DFT results

| crystal | symmetry | system | theory | remark | result | experiment |
|---|---|---|---|---|---|---|
| NiPS4 | C2/m | sheet, 1 layer | r²SCAN+rVV10 | - | electronic DOS in a window of about ±0.2 eV centered on the Fermi energy 0.267 states/eV per atom; max. atomic spin moment m<sub>s</sub> 0.863 Bohr magnetons | - |
| SSeSn | P3m1 | - | PBE+D3(BJ) | - | a 3.751 Å; c lattice constant 23.77 Å | - |
| Cd<sub>4</sub>S<sub>3</sub>Se<sub>3</sub>Zn<sub>2</sub> | P3m1 | neutral vacant Cd site (Va<sub>Cd</sub>) (site 3 of 4), 36-atom cell | GGA-PBEsol | - | average outward relaxation of the first-neighbor shell around the defect -0.295 Å; maximum host-atom displacement 0.350 Å | - |
| B20 CoSi | P213 | (001) surface, 8.8 Å film | WC | doubtful: it includes the strain energy of another functional's geometry | surface energy γ 2.35 J/m^2 | - |
| Ti2Mo2CN3 | Imm2 | (100) surface, 5.7 Å film | GGA-PBEsol | - | electron work function 3.78 eV | - |
| Al<sub>3</sub>CoNiPt (110) surface | P4mm | 8.1 Å film | PET-OMat-S (machine-learned potential) | - | surface energy γ 1.59 J/m^2 | - |
| In2GaAlSe6 | Cm | - | PBE+D3(BJ) | - | a 13.99 Å; unit cell dimension b 3.834 Å; c lattice constant 12.07 Å; volumetric mass density 4.983 g cm⁻³; average nearest-neighbor distance ⟨d<sub>NN</sub>⟩ 2.501 Å; lattice parameter β (conventional cell) 124.5 deg | - |
| A-type scandium oxide (0001) surface | - | 22.2 Å film | HSE | - | ionization potential 7.90 eV | - |
| AlHSnSr | P3m1 | - | LDA | doubtful: it includes the strain energy of another functional's geometry | formation energy -0.54 eV/atom | - |
| Ba<sub>4</sub>FeNiO<sub>8</sub> | Pc | - | GGA-PBE | - | a 6.121 Å; unit cell dimension b 7.709 Å; c lattice constant 11.52 Å | - |
| Mg<sub>4</sub>SeTe<sub>3</sub> (11-20) surface | P3m1 | 11.3 Å film | GGA-PBE | - | calculated VBM–CBM gap 2.48 eV | - |
| β′-AgCd | - | neutral Ag-on-Cd antisite defect (Ag<sub>Cd</sub>), 32-atom cell | GGA-PBEsol | - | electronic DOS in a window of about ±0.4 eV centered on the Fermi energy 0.251 states/eV per atom | - |
| chalcopyrite magnesium silicon arsenide (110) surface | I-42d | 12.6 Å film | GGA-PBEsol | - | calculated smallest valence-to-conduction band gap at the same k-point 0.963 eV | bulk MgSiAs2 (I-42d): optical gap = 1.83 eV (at an unstated temperature) |
| MgCd2S3 | Cm | - | LAK | - | hole effective mass (harmonic mean over directions) 0.580 m₀ | - |
| MoSTe<sub>3</sub>W | P3m1 | Ta-on-Mo substitution (Ta<sub>Mo</sub>), 1 in 4 | r²SCAN0 | doubtful | net spin magnetization integrated over the cell 0.500 Bohr magnetons; max. atomic spin moment m<sub>s</sub> 0.109 Bohr magnetons | - |
| Mg3ZnS4 | P4/mmm | - | MACE-MPA-0 (machine-learned potential) | - | V/N 17.5 Å³ per atom | - |
| AsNbPTa (010) surface | Imm2 | 6.9 Å film | GGA-PBE | - | electron work function 4.72 eV | - |
| B2 FeCo | Pm-3m | (110) surface, 12.1 Å film | GGA-PBE | - | magnetic moment 2.27 Bohr magnetons per atom | - |
| AlAs<sub>5</sub>Ga<sub>7</sub>P<sub>3</sub> | Pm | Si-on-Ga substitution (Si<sub>Ga</sub>) (site 4 of 7), 7.14% Si | MS2 | - | calculated largest gap near E<sub>F</sub> 1.234 eV; calculated energy gap between occupied and unoccupied states 0.000 eV | - |
| SSe<sub>7</sub>Sn<sub>4</sub> | R3m | - | r²SCAN | doubtful: it includes the strain energy of another functional's geometry | mixing enthalpy with respect to Fd-3m SnS<sub>2</sub> and Fd-3m SnSe<sub>2</sub> 2.767 meV/atom | - |
| Ge<sub>2</sub>Sn | P3m1 | P-on-Sn substitution (P<sub>Sn</sub>) (site 2 of 2), 1 in 8 | PET-OMat-S (machine-learned potential) | - | energy of substitution 0.27 eV | - |
| tetraindium triselenide (In<sub>4</sub>Se<sub>3</sub>) | Pnnm | - | SevenNet-0 (machine-learned potential) | doubtful: it relaxed to a cell whose proportions differ from the given one's by over 8% | V/N 29.4 Å³ per atom | - |
| lithium metagermanate (Li<sub>2</sub>GeO<sub>3</sub>) | Cmc2<sub>1</sub> | (100)-oriented surface, 14.5 Å film | GGA-PBEsol | - | ionization potential 6.14 eV | - |
| CdMgO<sub>3</sub>Zn | P3m1 | - | MACE-MPA-0 (machine-learned potential) | - | formation energy -1.78 eV/atom | - |
| InN<sub>3</sub>Sc<sub>2</sub> (001) surface | Immm | 4.8 Å film | LDA | - | electron work function 3.68 eV | - |
| rock-salt scandium nitride (001) surface | - | 13.6 Å film | GGA-PBE | - | surface energy γ 1.17 J/m^2 | - |
| titanium monohydride (TiH) | Fm-3m | neutral vacant Ti site (Va<sub>Ti</sub>), 54-atom cell | rev-vdW-DF2 | - | electronic DOS in a window of about ±0.4 eV centered on the Fermi energy 0.848 states/eV per atom | - |
| hcp technetium | P6<sub>3</sub>/mmc | - | GGA-PBEsol | - | V/N 14.0 Å³ per atom | volume = 14.30 Å³/atom (diffraction) |
| IrNbSi (100) surface | Pnma | 9.6 Å film | GGA-PBEsol | - | electronic DOS in a window of about ±0.2 eV centered on the Fermi energy 0.503 states/eV per atom | - |
| hexagonal Mn<sub>5</sub>Si<sub>3</sub> | - | - | MS2 | - | electronic DOS in a window of about ±0.4 eV centered on the Fermi energy 0.536 states/eV per atom; DOS spin polarization near E<sub>F</sub> -11.32 %; max. atomic spin moment m<sub>s</sub> 3.108 Bohr magnetons | ordered moment = 2.3 μB (for Mn, the largest of the sites' moments) |
| HZO (HfZrO<sub>4</sub>) | P2<sub>1</sub> | (001)-oriented surface, 5.3 Å film | GGA-PBE | - | surface energy γ 2.32 J/m^2 | - |
| Al<sub>5</sub>As<sub>3</sub>GaI<sub>3</sub> | Cm | - | rVV10 | - | formation energy -0.31 eV/atom | - |